langasite-type strontium niobium gallium silicate / HSE06 / calculated band gap: 5.41 eV
NaLiSe (space group No. 62) / HSE06 / calculated band gap: 3.55 eV
scandium orthoaluminate perovskite (space group No. 62) / r2SCAN0 / calculated band gap: 7.77 eV
alpha-hafnium oxyphosphate (space group No. 12) / HSE06 / calculated band gap: 6.81 eV
BaCa2O3 (space group No. 164) / DD-RSH-CAM with spin-orbit coupling / calculated band gap: 5.21 eV
Ba2Mg (space group No. 139) / vdW-DF3-opt2 / calculated band gap: 0.00 eV
germanium(II) oxide (space group No. 19) / G0W0 with spin-orbit coupling / calculated band gap: 1.83 eV
Cu2CdSiTeSe3 (space group No. 8) / DD-RSH-CAM with spin-orbit coupling / calculated band gap: 1.66 eV
ZnNiSi2O6 (space group No. 15) / HSE06 / calculated band gap: 5.27 eV
Na2PdS2 (space group No. 36) / DD-r2SCANH with spin-orbit coupling / calculated band gap: 2.31 eV
LaAgTl2 (space group No. 139) / r2SCAN / calculated band gap: 0.00 eV
baddeleyite-type niobium(V) oxynitride (space group No. 14) / rev-vdW-DF2 / calculated band gap: 1.59 eV; vs lab value: NbON (P21/c): optical gap = 2.1 eV (at an unstated temperature, on a film)